C4Cl4S3 (P-1), at 3 GPa by rVV10 → cell volume per atom 17.8 Å3/atom; vs observed: C4Cl4S3 (P-1) at ambient pressure: volume = 21.18 Å³/atom (180 K, diffraction)
C7H7ClO4 (#2), ε_biax = +4.5% in the (010) plane by rVV10 → strain-induced change in total energy 2.161 meV per atom, avg. in-plane stress (+ = tension) 0.667 GPa
MgTiPd4 (#65) by DFT (PBEsol) → cell volume per atom 15.0 Å3/atom
Ca3Ta2O3Se4 (#173) by SevenNet-l3i5 (machine-learned potential) → cell volume per atom 20.7 Å3/atom
Ni3CuAl2 (#156), ε_biax = -2.4% in the (11-20) plane by DFT (r2SCAN) → strain along the (11-20) plane normal 2.426 %
KCd2Hg2Sb3 (#166) by DFT (PBEsol) → enthalpy of formation -0.10 eV atom⁻¹
Y2AlCo3 (#166) by PET-OMat-S (machine-learned potential) → enthalpy of formation -0.30 eV atom⁻¹
TiMnIrRu (P-43m) by PET-OMat-S (machine-learned potential) → bulk modulus K 208 GPa
ScAuV2O7 (#5) by DFT (PBEsol) → cell volume per atom 13.6 Å3/atom
HgZn4S2Te3 (#8) by PET-OMAD-S (machine-learned potential) → cell volume per atom 25.3 Å3/atom
InCuTiCl6 (#149), ε_biax = +1.5% in the (0001) plane by DFT (PBEsol) → cell volume per atom 25.2 Å3/atom
La5As4Sb (Immm) by PET-OMat-S (machine-learned potential) → bulk modulus K 61 GPa
Ge3S5Te (#156) by r²SCAN+rVV10 → enthalpy of formation -0.25 eV atom⁻¹
La4PdO7 (#12), uniaxial strain ∥ [001]: -1% by PET-OMAD-S (machine-learned potential) → cell volume per atom 15.3 Å3/atom; vs observed: unstrained La4PdO7 (C2/m): volume = 15.51 Å³/atom (diffraction)
CsNa2TaSe3O (Cm) by DFT (PBEsol) → mh* (harmonic average over directions) 1.055 m₀
Sc2H2FBr3 (#156) by MN12-SX → calculated band gap Eg 4.15 eV